Q: What does DFT (PBE) give for NbRe3S4Se4 in P3m1 (remark: doubtful: it includes the strain energy of another functional's geometry)?
A: The formation energy from the elements is -0.36 eV/atom.

Task: estimate the DFT-LDA result for SrGa2Se4 in Cccm (+1.2% biaxial strain in the (010) plane).
Answer: calculated band gap Eg 1.86 eV

Measurements on TiO2 (I41/amd) find a band gap of 3.2 eV (anatase).
Task: estimate the PBE0+D3(BJ)-ATM result for anatase TiO₂.
Answer: calculated band gap Eg 4.39 eV

Task: estimate the DFT (PBE) result for TaNbC in P3m1 ([11̄00] axis strained uniaxially by +1.2%).
Answer: lattice parameter a 3.154 Å, lattice constant c 24.84 Å, density 11.19 g cm⁻³, mean nearest-neighbour (NN) spacing 2.194 Å, shortest bond length from Nb to its first coordination sphere 2.193 Å and maximum first-shell bond length around niobium 2.215 Å

Q: What does GFN1-xTB (tight binding) give for LiAg₃I₄ in C2/m?
A: The electron effective mass is 0.30 m_0.

Experimentally, ZnCO3 (R-3c) at ambient pressure has a volume of 9.39 Å³/atom (diffraction).
Q: What does DFT (PBE) give for smithsonite (ZnCO3) in R-3c (at 20 GPa)?
A: The mean atomic volume is 8.6 Å3/atom.

Q: What does GW (G0W0@PBEsol) give for HfZrO₄ in Pc?
A: The calculated band gap Eg is 5.57 eV.

Task: estimate the DFT (PBEsol) result for Cu₃O₄ in Fd3̄m.
Answer: mean atomic volume 9.8 Å3/atom

Q: What does DFT (PBE) give for GeSiO₄ in Cmmm (+2% [100] uniaxial strain, lateral dimensions fixed)?
A: The mean nearest-neighbour (NN) spacing is 1.839 Å, the shortest bond length from O to its first coordination sphere is 1.806 Å and the maximum first-shell bond length around oxygen is 1.960 Å.

Measurements on NaBr (Fm-3m) find a band gap of 7.7 eV (single crystal).
Task: estimate the HSE03 result for B1 NaBr.
Answer: calculated min. direct gap 5.211 eV

Q: What does SevenNet-0 (machine-learned potential) give for TaZrW₂ in P2/m?
A: The mean atomic volume is 18.1 Å3/atom.

Q: What does DFT (PBE) give for ZrCuPb₂ in P4/nmm?
A: The N(E) within ~0.2 eV of EF is 0.499 states/eV per atom.